{"compound": "LaSO", "space_group": "#64", "system": "(110) slab, 13.4 Å thick layer", "method": "PBEsol+D3(BJ)", "ionization potential (IP) [eV]": 3.58}
{"compound": "NaSrPbLaTi4O12", "space_group": "P-42m", "method": "r²SCAN+rVV10", "orientationally averaged effective hole mass (harmonic average) [m_0]": 0.933, "maximum zone-centre vibrational frequency of the computational cell [cm-1]": 837.1}
{"compound": "ordered Ta0.875Nb0.125", "space_group": "#229", "system": "Ti_Ta (next to 8 Ta), 1 out of 28", "method": "PET-OMat-S (machine-learned potential)", "substitutional energy [eV]": 0.16}
{"compound": "InGa4As3Sb2", "space_group": "Cm", "method": "DFT (PBEsol)", "length of lattice vector a [angstrom]": 13.90, "unit-cell parameter b [angstrom]": 4.201, "c-axis lattice parameter [angstrom]": 10.28, "density [g cm⁻³]": 5.478, "average nearest-neighbor distance ⟨d_NN⟩ [angstrom]": 2.520, "β (conventional cell) [deg]": 119.4}
{"compound": "CuLi5O2S", "space_group": "#123", "system": "S_Cu^{0}, 36-atom cell, μ_i = μ_i(pure element)", "method": "AM05", "remark": "doubtful: it includes the strain energy of another functional's geometry", "formation enthalpy [eV]": 1.17}
{"compound": "BiSbTe3", "space_group": "#10", "system": "2D sheet, 2L", "method": "HSE06 hybrid DFT", "electron affinity (EA) [eV]": 4.25}
{"compound": "TiNbSr2O6", "space_group": "#123", "method": "DFT-LDA", "volume per atom [Å³/atom]": 12.1}
{"compound": "ordered AlAs0.5Sb0.5", "space_group": "#21", "system": "V_Sb^{0} (site 1 of 2), 24-atom cell, μ_i = μ_i(pure element)", "method": "PW91", "remark": "doubtful: it includes the strain energy of another functional's geometry", "formation enthalpy [eV]": 3.14}
{"compound": "Cd3S2Se", "space_group": "#156", "system": "V_Cd^{0} (next to 1 S and 3 Se), 24-atom supercell", "method": "DFT (PBE)", "average outward displacement of the defect's nearest neighbors [angstrom]": -0.154, "maximum displacement of a host atom from its unrelaxed position [angstrom]": 0.177}
{"compound": "praseodymium oxyselenide", "space_group": "#164", "measured": "volume 19.57 Å³/atom (diffraction)", "method": "CHGNet 0.3.0 (machine-learned potential)", "volume per atom [Å³/atom]": 20.5}
{"compound": "CaF2-type cobalt disilicide", "measured": "a = 5.367 Å (CaF2 type (C1), X-ray diffraction)", "method": "DFT (PBEsol)", "length of lattice vector a [angstrom]": 5.313}
{"compound": "Cr2WNbN2", "space_group": "#129", "method": "MACE-MPA-0 (machine-learned potential)", "enthalpy of formation [eV atom⁻¹]": -0.51}
{"compound": "TiSeTe", "space_group": "#156", "system": "2D sheet, 1-layer slab", "method": "rev-vdW-DF2", "cleaving energy [J m-2]": 0.38}
{"compound": "Al2B2Sb3P", "space_group": "Fmm2", "method": "DFT (PBEsol)", "enthalpy of formation [eV atom⁻¹]": 0.20}
{"compound": "Sn4PbSe5", "space_group": "#139", "system": "(100) slab, 8.5 Å thick layer", "method": "DFT (PBEsol)", "electron affinity (EA) [eV]": 3.87}
{"compound": "YN", "space_group": "P63/mmc", "system": "O substituting for N, 1 in 24", "method": "MACE-MPA-0 (machine-learned potential)", "substitutional energy [eV]": -3.59}
{"compound": "WTa2CN2", "space_group": "#6", "method": "DFT (PBEsol)", "density of states N(E) averaged over approximately E_F ± 0.4 eV [states/eV per atom]": 0.157}
{"compound": "CoZn3O4", "space_group": "Pm", "method": "r2SCAN meta-GGA", "remark": "doubtful", "density of states N(E) averaged over approximately E_F ± 0.4 eV [states/eV per atom]": 0.042}
{"compound": "Al5Ga2As7", "space_group": "#1", "method": "r2SCAN meta-GGA", "computed largest energy gap near the Fermi level [eV]": 1.808, "computed HOMO-LUMO gap [eV]": 1.808}
{"compound": "GeSi3", "space_group": "P3m1", "method": "PBE0", "computed largest energy gap near the Fermi level [eV]": 1.451, "computed HOMO-LUMO gap [eV]": 1.451}
{"compound": "Ge3C", "space_group": "#187", "system": "(11-20) slab, 9.0 Å thick layer", "method": "DFT-LDA", "density of states N(E) averaged over approximately E_F ± 0.2 eV [states/eV per atom]": 0.140}
{"compound": "KAg3H2N2", "space_group": "R3m", "method": "DFT (PBE)", "volume per atom [Å³/atom]": 15.4}
{"compound": "rubidium fluorosilicate", "space_group": "#225", "system": "(110) slab, 12.2 Å thick layer", "method": "r2SCAN meta-GGA", "ionization potential (IP) [eV]": 8.51}
{"compound": "WTeMoO9", "space_group": "#156", "method": "r2SCAN meta-GGA", "remark": "doubtful: it includes the strain energy of another functional's geometry", "excess enthalpy over a mechanical mixture of P-3m1 W2MoO9 and P-3m1 Te2MoO9 [meV per atom]": -24.08}